Computed values

Within r2SCAN+D3(BJ), Al3B3N5Sb (space group Cm, no. 8) (at 2.5 GPa) is found to have an a of 15.13 Å, a b of 2.848 Å, a lattice parameter c of 9.583 Å, a theoretical density of 3.216 g/cm^3, an average nearest-neighbor distance of 1.639 Å and a shortest Al–neighbor distance in the first coordination shell of 1.748 Å.
Within DFT-r2SCAN, Pt2Pd5 (space group C2/m, no. 12) (+2% biaxial strain in the (001) plane, other dimensions held) is found to have an average nearest-neighbor distance of 2.771 Å, a shortest Pd–neighbor distance in the first coordination shell of 2.764 Å and a first-shell Pd bond distance (max.) of 2.859 Å.
GaBPAs (space group Pmm2) was studied in DFT-PBEsol, where its incompressibility equals 107 GPa.
TiN (space group I4/mmm, no. 139) was studied in RPA@PBEsol (remark: doubtful: it includes the strain energy of another functional's geometry), where its enthalpy of formation equals -1.7 eV per atom. Experiment gives TiN (face-centred cubic, Fm-3m) a formation enthalpy of -336.6 kJ/mol (298 K).
Within revPBE0, ordered Ba0.5Sr0.5ZrAs2O8 (space group C2/m, no. 12) (+3.6% shear strain between [010] and [001]) is found to have a computed minimum vertical band gap of 6.308 eV.
C2HgN2 (space group I-42d, no. 122) (at 4 GPa) was studied in r2SCAN+D3(BJ), where its harmonic mean of the directional hole effective masses equals 2.416 m0.
infinite-layer SrCuO2 (space group P4/mmm) (-1.5% uniaxial strain along [001]) was studied in HISS, where its computed band gap Eg equals 0.0 eV. Experimentally, unstrained SrCuO2 (Cmcm) has a band gap of 1.42 eV (single crystal, 300 K, polarized absorption).
Within DFT-PBEsol, SrPtAs2 (space group Cmcm, no. 63) is found to have a theoretical density of 8.310 g/cm^3, an average nearest-neighbor distance of 2.679 Å, an a of 4.444 Å, a b of 16.69 Å, a lattice parameter c of 4.662 Å and a mean distance between the strontium site and the 15 closest atoms of 3.390 Å.
Within DFT-r2SCAN, ScNiGa5 (space group P4/mmm, no. 123) is found to have an incompressibility of 97 GPa.
Fe4Ni3 (space group I4/mmm, no. 139) (-3.6% uniaxial strain along [001]) was studied in DFT-r2SCAN (remark: doubtful: two programs disagree under PBEsol), where its spin polarisation in the vicinity of the Fermi level equals -69.18 %.
Within HSE06+D3(BJ), C6H14O5 (space group C2, no. 5) is found to have a computed minimum vertical band gap of 7.651 eV and a harmonic mean of the directional hole effective masses of 2.365 m0.
Within DFT-r2SCAN, ScZn2Ga (space group Cmcm, no. 63) (on the lattice of YZn2Ga) is found to have an average nearest-neighbor distance of 2.678 Å and a mean distance between the scandium site and the 17 closest atoms of 3.240 Å.
Within DFT-HSE06, Co5Al4Si (space group P4/mmm, no. 123) (remark: doubtful) is found to have a volume per atom of 11 Å3/atom.
AuNi2Sn2 (space group Pmma, no. 51) was studied in DFT-r2SCAN, where its volume per atom equals 17 Å3/atom.
Within DFT-r2SCAN, ordered Ge0.25Si0.75O2 (space group P2/m, no. 10) (on the lattice of SnSi3O8) is found to have an average nearest-neighbor distance of 1.830 Å and a mean distance between the germanium site and the 6 closest atoms of 1.912 Å.
FeZn2Al6 (space group P-62m, no. 189) (-1% biaxial strain in the (0001) plane) was studied in rMS-RPBEl, where its near-Fermi-level density of states (DOS, window half-width ≈ 0.2 eV) equals 0.398 states/eV per atom.
Nb3V2Te4 (space group Cm, no. 8) was studied in DFT-PBEsol, where its theoretical density equals 8.118 g/cm^3, its average nearest-neighbor distance equals 2.707 Å, its a equals 14.28 Å, its b equals 3.572 Å, its lattice parameter c equals 10.07 Å and its conventional unit cell angle β equals 134.8 deg.
Within vdW-DF3-opt1, W2Ru5 (space group R-3m, no. 166) (+2.4% biaxial strain in the (0001) plane) is found to have a near-Fermi-level density of states (DOS, window half-width ≈ 0.2 eV) of 1.153 states/eV per atom.
Ta2Se3 (space group P2_1/m, no. 11) was studied in WC, where its computed band gap Eg equals 0.0 eV.
Within MVS, Ti3Re4Si (space group Pmmm) is found to have a near-Fermi-level density of states (DOS, window half-width ≈ 0.2 eV) of 0.752 states/eV per atom.
PtCo2 (space group Fd-3m) was studied in DFT-PBEsol, where its incompressibility equals 247 GPa.
BiHBrI (space group P3m1, no. 156) was studied in vdW-DF-C09, where its computed minimum vertical band gap equals 0.794 eV.
Sn2HfF8 (space group C2/m, no. 12) (+1.5% biaxial strain in the (001) plane) was studied in SCAN+rVV10 (remark: doubtful: it relaxed to a cell whose proportions differ from the given one's by over 8%), where its volume per atom equals 16 Å3/atom.
Within HLE17, CuAlTe2 (space group P4_2/m, no. 84) is found to have a harmonic mean of the directional hole effective masses of 0.975 m0.